crystal	space group	system	theory	remark	cell volume per atom [Å³/atom]	measured
Zn3CdHgSeTe4	Pm	+3% uniaxial strain along [010]	SevenNet-l3i5 (machine-learned potential)	-	31.4	-
InGa₃Al₄N₂Sb₆	Cm	-	DFT-r2SCAN	-	26.3	-
LuRu₂GaC	Cmcm	-	DFT-HSE06	-	14.8	-
GePb₈C₃	P3m1	-	DFT-PBEsol	-	25.3	-
NbS	P-6m2	under biaxial strain of +2% in the (10-10) plane	HSEsol	-	15.3	unstrained NbS (P-6m2): volume 15.55 Å³/atom (diffraction)
NbAl₆	C2/m	-	DFT-r2SCAN	-	16.3	-
Ga₆NAs₅	P3m1	-	PET-OMat-S (machine-learned potential)	-	21.8	-
Ni₅LiP	P4/mmm	[110] axis strained uniaxially by +4.5%	DFT-PBEsol	-	11.1	-
MnFe₃Co	I4mm	-	SevenNet-l3i5 (machine-learned potential)	doubtful: it relaxed to a cell whose proportions differ from the given one's by over 8%	11.6	-
BaCu₂S₂	I4/mmm	[110] axis strained uniaxially by -0.75%	PET-MAD-S 1.6 (machine-learned potential)	-	19.0	unstrained BaCu2S2 (Pnma): volume 19.67 Å³/atom (diffraction)
Ta₂MnPt₉	P4/mmm	-	BEEF-vdW	-	16.0	-
ZrRhAu	I4mm	-	N12	-	17.3	-
Y₆ScInN₈	P2/m	-	MACE-MPA-0 (machine-learned potential)	-	14.2	-
AgAu₃Al₄O₈	R-3m	-	r2SCAN+D4	-	11.0	-
MgAg₂SiSe₄	I-42m	-	DFT-HSE06	-	25.3	-
Ba3Cu2P4	C2/m	-	DFT-r2SCAN	-	23.2	-
TaGeNi₁₂Ga₂	I4/mmm	-	DFT-r2SCAN	-	11.3	-
P4Se3	R-3m	-	r2SCAN+rVV10	-	20.6	-
AgSn2Sb	R-3m	-	DFT-r2SCAN	-	26.2	-
Rb2KAs	P63/mmc	+1% biaxial strain in the (0001) plane	DFT-PBEsol	-	40.3	-
Cu₂HgTiS₄	I-42m	[100] axis strained uniaxially by +1.5%	DFT-r2SCAN	-	20.2	-
CoI₃	C2/m	-	r2SCAN+rVV10	-	31.1	-
MnNi2Al3	P4/mmm	-	SevenNet-l3i5 (machine-learned potential)	not the ground state	12.4	-
BeCAs₂	I-42d	-	DFT-PBEsol	-	15.1	-
HfVAg	P4/nmm	-	DFT-r2SCAN	-	17.3	-
Fe5Sn	P-3m1	-3% biaxial strain in the (0001) plane	DFT-r2SCAN	-	12.7	-
wurtzite BP	P63mc	-	mBEEF	-	11.5	BP (F-43m): volume 11.68 Å³/atom (diffraction)
K2Au2TiTe4	C222	-	PET-MAD-S 1.6 (machine-learned potential)	-	31.2	-
Sr₂AuAl	R3m	-	MS-PBEl	-	36.6	-
MoNiAg₂Al₆	Amm2	[100] axis strained uniaxially by -1%	DFT-r2SCAN	-	14.8	-
GaSc₃N₃As	P3m1	-	SCAN+rVV10	-	16.1	-
CoFe7B4	Amm2	-	DFT-PBEsol	-	8.6	-